When TiNbMo2 (space group Imm2) is calculated with PET-OMAD-S (machine-learned potential), the cell volume per atom is 16 Å³/atom.
When gamma-Nb4N3 (space group I4/mmm) is calculated with GGA-PBEsol, the cell volume per atom is 12 Å³/atom.
When Li4TaNb3O12 (space group R3) is calculated with MACE-MPA-0 (machine-learned potential), the cell volume per atom is 11 Å³/atom.
As measured, SiC (P3m1) has a volume of 10.35 Å³/atom (diffraction). We ran r2SCAN meta-GGA on SiC (space group R3m) and found that its cell volume per atom is 11 Å³/atom.
When CoTi (space group Pm-3m) is calculated with GGA-PBEsol, the cell volume per atom is 13 Å³/atom.
When Mg3ZnO4 (space group P3m1) is calculated with rigid-ion Morse (force field), the cell volume per atom is 12 Å³/atom.
In experiments on Co (Fm-3m), the volume is 11.17 Å³/atom (diffraction). We ran GGA-PBEsol on Co (cobalt) (space group Fm-3m) and found that its cell volume per atom is 10 Å³/atom.
When Ca3SnTe4 (space group Pm-3m) is calculated with GGA-PBEsol (remark: doubtful), the cell volume per atom is 31 Å³/atom.
We ran CHGNet 0.3.0+D3(BJ) (machine-learned potential) on WMo2S6 (space group Cm) and found that its cell volume per atom is 18 Å³/atom.
When SnSeS (space group P2/m) is calculated with PET-OMAD-S+D3(BJ) (machine-learned potential) (remark: doubtful: it relaxed to a cell whose proportions differ from the given one's by over 8%), the cell volume per atom is 22 Å³/atom.
We ran PBE+D3(BJ) on W2Se3Te (space group P2_1/m) and found that its cell volume per atom is 21 Å³/atom.
When Zn4S3Te (space group Amm2) is calculated with GGA-PBEsol, the cell volume per atom is 21 Å³/atom.
We ran LAK on cubic caesium antimonide (space group Fm-3m) and found that its cell volume per atom is 50 Å³/atom.
When Al3InN4 (space group C2/m) is calculated with MACE-MPA-0 (machine-learned potential), the cell volume per atom is 10 Å³/atom.
We ran PET-OMat-S (machine-learned potential) on Ge2BiSbTe5 (space group Cm) and found that its cell volume per atom is 33 Å³/atom.
We ran GGA-PBE on B3P2Sb (space group P3m1) and found that its cell volume per atom is 14 Å³/atom.
We ran GFN1-xTB (tight binding) on Ag2BrI (space group P4mm) and found that its cell volume per atom is 29 Å³/atom.
We ran GGA-PBEsol on TiGeO4 (space group Cmmm) and found that its cell volume per atom is 10 Å³/atom.
When CaF2 (Fm-3m) is measured, the volume is 13.59 Å³/atom (diffraction). We ran GGA-PBEsol on cubic calcium fluoride and found that its cell volume per atom is 13 Å³/atom.
We ran r2SCAN meta-GGA on In2MoO6 (space group P4_2/mnm) and found that its cell volume per atom is 12 Å³/atom.
We ran EAM (force field) on WMo3 (space group Cmme) and found that its cell volume per atom is 16 Å³/atom.
When Ag2InSn (space group P2_1/m) is calculated with GGA-PBEsol, the cell volume per atom is 21 Å³/atom.
When PtPdSe3S (space group P2_1) is calculated with rev-vdW-DF2, the cell volume per atom is 22 Å³/atom.
When MgTe (P63mc) is measured, the volume is 32.42 Å³/atom (diffraction). We ran PW91 on wurtzite magnesium telluride and found that its cell volume per atom is 35 Å³/atom.
We ran PET-OMat-S (machine-learned potential) on ThSbTe (space group P4/nmm) and found that its cell volume per atom is 30 Å³/atom.
We ran MACE-MPA-0 (machine-learned potential) on VW2Ge6 (space group C2/m) and found that its cell volume per atom is 15 Å³/atom.
We ran Stillinger-Weber (force field) on Cd4Se3S (space group P-43m) and found that its cell volume per atom is 27 Å³/atom.
When Mn3Si (Fm-3m) is measured, the volume is 11.67 Å³/atom (diffraction). We ran GGA-PBEsol on Heusler-type trimanganese silicide (remark: doubtful) and found that its cell volume per atom is 11 Å³/atom.
When PtAg3Cu4 (space group Cm) is calculated with GGA-PBEsol, the cell volume per atom is 14 Å³/atom.
We ran GGA-PBEsol on GeSi2C2Sn (space group P3m1) and found that its cell volume per atom is 15 Å³/atom.
We ran GGA-PBE on KNaSiAs2 (space group C2) and found that its cell volume per atom is 28 Å³/atom.
We ran LDA+U on NaAgTiWO6 (space group R3) and found that its cell volume per atom is 11 Å³/atom.